HfSiC2 (P3m1) was studied in WC, where its calculated bandgap equals 0.73 eV.

tetragonal Sr2MgWO6 was studied in PBE0, where its calculated bandgap equals 5.00 eV. In experiments on it, the optical gap is 3.6 eV (onset of absorption, approximate).

Within SevenNet-l3i5 (machine-learned potential), tetragonal YInN2 (I41/amd) is found to have a formation energy of -0.73 eV atom⁻¹.

TiVO4 (P21/c) (-1.6% uniaxial strain along [100]) was studied in PBE, where its volume equals 10.3 Å3/atom.

cubic Ga4SbAs3 (P-43m) was studied in GFN1-xTB (tight binding), where its Vickers hardness (empirical model) equals 3.281 GPa, its aggregate compressional wave velocity V_P equals 4.096 km s⁻¹, its v_t (polycrystal) equals 2.060 km s⁻¹ and its Debye temperature derived from elastic moduli equals 234.1 K.

cubic BaCl2 (Fm-3m) was studied in r2SCAN, where its calculated min. direct gap equals 6.095 eV.

Within PBEsol, cubic BaAg4La (F-43m) is found to have a volume of 23.3 Å3/atom.

rhombohedral LiCo11O17 (R3m) was studied in PBE+U, where its lattice parameter along the a axis equals 5.679 angstrom and its unit cell dimension c equals 35.21 angstrom.

monoclinic Hf3ZrS5Se3 (Cm) was studied in PET-OMat-S+D3(BJ) (machine-learned potential), where its Hill shear modulus equals 27.08 GPa, its Hill Young's modulus E_H equals 66.02 GPa and its ν_H equals 0.219.

Within PET-OMAD-S (machine-learned potential), Ga4AlP3As2 (Cm) is found to have a Debye temperature derived from elastic moduli of 371.6 K.

Within PBE, cubic CsFe12Zn (Fm-3c) is found to have a lattice parameter along the a axis of 11.77 angstrom.

Na2CoGaO4 (P-3m1) was studied in GW (G0W0 from PBE), where its calculated bandgap equals 1.88 eV.

hexagonal Cd2InGaO5 (P63/mmc) was studied in SevenNet-l3i5 (machine-learned potential), where its lowest ω_opt(Γ) (< 0 if imaginary) equals 20.54 cm-1.

cubic Bi2TiAlO6 (Fm-3m) (under an applied pressure of 6 GPa) was studied in PET-OMat-S (machine-learned potential), where its volume equals 11.4 Å3/atom.

orthorhombic LaLuO3 (Pnma) was studied in r2SCAN, where its calculated bandgap equals 4.76 eV. As measured, it has an optical gap of 5.6 eV (at an unstated temperature, on a single crystal).

Within PET-OMat-S (machine-learned potential), TaNiGa2 (I4/mmm) (remark: doubtful: it relaxed to a cell whose proportions differ from the given one's by over 8%) is found to have a formation energy of 0.02 eV atom⁻¹.

Within r2SCAN, trigonal Pb4Nb2O9 (P-3m1) is found to have a volume of 15.9 Å3/atom.

hexagonal Ge3Si3N8 (P-6) ((0001) biaxial strain, ε = +1%) was studied in PBEsol (remark: doubtful), where its m_h* (harmonic average over directions) equals 2.820 m₀.

orthorhombic Ta8C3N5 (Pmmm) (ordered, space group Pmmm, 54% unlike pairs) was studied in PBE, where its near-Fermi-level density of states (DOS, window half-width ≈ 0.4 eV) equals 0.390 states/eV per atom and its relative energy vs. the Pmmm ordering with 58% heteroatomic pairs equals 24.03 meV/atom.

Within PBEsol, trigonal GaAl2N3 (P3m1) ((10-10) biaxial strain, ε = +0.75%) is found to have a unit cell dimension c of 7.708 angstrom, a mass per unit volume of 4.212 g/cm³, a nearest-neighbor distance averaged over all atoms of 1.908 angstrom, a shortest center-to-vertex distance in the N coordination polyhedron of 1.897 angstrom, a maximum first-shell N–neighbour separation r_max of 1.965 angstrom and a relative change in the (10-10) interplanar spacing of -0.466 %.

monoclinic SbBr3 (C2/m) (ε_[100] = -1.6%, uniaxial) was studied in r²SCAN+D4, where its strain energy per atom equals 0.668 meV/atom and its σ_uniaxial (tensile > 0) equals -0.335 GPa.

cubic Rb2MnF6 (Fm-3m) ((111) biaxial strain, ε = +1.6%) was studied in AM05, where its volume equals 18.1 Å3/atom. As measured, unstrained Rb2MnF6 (Fm-3m) has a volume of 16.64 Å³/atom (diffraction).

GeSi3O8 (C2) (+2% biaxial strain in the (001) plane, other dimensions held) was studied in RPBE, where its m_h* (harmonic average over directions) equals 2.463 m₀.

Within r²SCAN+D3(BJ), YPaO4 (I41/amd) is found to have a static dielectric constant ε_0 of 21.6.

hexagonal Laves phase TaCr2 was studied in PBE, where its near-Fermi-level density of states (DOS, window half-width ≈ 0.4 eV) equals 0.949 states/eV per atom.

tetragonal Cs2GeBrI5 (I4mm) (lattice parameters set to Cs2SnBrI5 values) was studied in PET-OMAD-S (machine-learned potential), where its lowest ω_opt(Γ) (< 0 if imaginary) equals 13.46 cm-1.

beta-cristobalite SiO2 (Fd-3m) ((111) biaxial strain, ε = -1%) was studied in PBE0@PBE, where its calculated bandgap equals 7.93 eV. Measurements on unstrained SiO2 (phase not stated) find a band gap of 9.0 eV (300 K).

tetragonal Fe7Co4Ni3 (P4/mmm) was studied in PBEsol, where its lattice parameter along the a axis equals 2.854 angstrom, its unit cell dimension c equals 18.90 angstrom, its mass per unit volume equals 8.656 g/cm³, its nearest-neighbor distance averaged over all atoms equals 2.425 angstrom, its shortest center-to-vertex distance in the Ni coordination polyhedron equals 2.429 angstrom and its maximum first-shell Ni–neighbour separation r_max equals 2.854 angstrom.

A 2D slab of WS2 (biaxially strained in plane by -2%) was studied in revPBE, where its VBM depth below vacuum equals 5.53 eV.

Within PBE, cubic BaTiO3 (Pm-3m) ((001) biaxial strain, ε = +1.2%) is found to have a volume of 13.3 Å3/atom. Measurements on unstrained BaTiO3 (Pm-3m) find a volume of 12.89 Å³/atom (diffraction).

rhombohedral BaAl2ZrO6 (R32) was studied in RPBE, where its calculated bandgap equals 3.07 eV.

monoclinic TiWNi2Si4 (P2/m) (under an applied pressure of 4 GPa) was studied in PBE, where its calculated bandgap equals 0.00 eV.